| Compound | Symmetry | Case | Method | Result | experimental value |
|---|---|---|---|---|---|
| SiP | C2/m, no. 12 | - | r2SCAN+rVV10 | density 2.37 g/cc; ΔE vs. competing phases -42 meV per atom; cohesive energy per atom 4.35 eV atom⁻¹ | SiP (Cmc21): density 2.4 g/cm³ (powder) |
| LiCr2F6 | C2/c | - | r2SCAN+U | maximum local magnetic moment 3.18 μB; magnetic polarization J 0.82 T; FM stabilisation energy against the most favourable competing order 3 meV per magnetic atom | - |
| ThHfSe4 | P2/c | - | r2SCAN+rVV10 | calculated E_g 1.70 eV | - |
| NaBaP | P-62m | - | LAK | average volume per atom 28.8 A^3/atom | volume 28.37 Å³/atom (diffraction) |
| Mo4As2Se11 | P3, no. 143 | - | HSE | calculated minimum vertical gap between the valence and conduction bands 1.93 eV | - |
| intermetallic ZrFeCo | Imma, no. 74 | - | GGA-PBE | magnetic moment 0.70 μ_B/atom | - |
| alpha-KNO3 | Pnma, no. 62 | - | r2SCAN+rVV10 | density 2.26 g/cc; ΔE vs. competing phases 7 meV per atom; cohesive energy per atom 3.96 eV atom⁻¹ | density 2.11 g/cm³ (orthorhombic, 298 K), cohesive energy 1804.1 kJ/mol (enthalpy of atomisation at 298 K) |
| irarsite (IrAsS) | P213, no. 198 | - | r2SCAN+rVV10 | average volume per atom 16.2 A^3/atom | - |
| SbCl3F2 | P63/mmc, no. 194 | - | r2SCAN+D4 | average volume per atom 26.4 A^3/atom | SbCl3F2 (I-4): volume 25.94 Å³/atom (diffraction) |
| uranium niobium nitride (UNbN2) | R-3m, no. 166 | - | r²SCAN | E_f -1.43 eV atom⁻¹ | - |
| potassium strontium molybdenum oxide (K2Sr2Mo3O12) | P1, no. 1 | - | r²SCAN | average volume per atom 18.5 A^3/atom | - |
| iron cobalt arsenide (FeCoAs) | P-62m, no. 189 | - | r²SCAN | density 8.43 g/cc; cohesive energy per atom 4.12 eV atom⁻¹; density of states at the Fermi level 0.281 per eV per atom | - |
| tetragonal RbCrF3 perovskite | - | - | r2SCAN+rVV10 | magnetic moment 0.00 μ_B/atom | - |
| MgSeO4 | Cmcm, no. 63 | - | r²SCAN | E_f -1.57 eV atom⁻¹ | MgSeO4 (phase not stated): formation enthalpy -968.51 kJ/mol (298 K) |
| magnesium zirconium titanium oxide (Mg2ZrTiO6) | R3, no. 146 | - | r2SCANh | average volume per atom 10.8 A^3/atom | - |
| cesium rubidium oxide (CsRbO) | F-43m, no. 216 | compare: mixture | LDA | volume in the local-density approximation 25.39 A^3/atom; formation energy in the local density approximation -1.194 eV atom⁻¹ | - |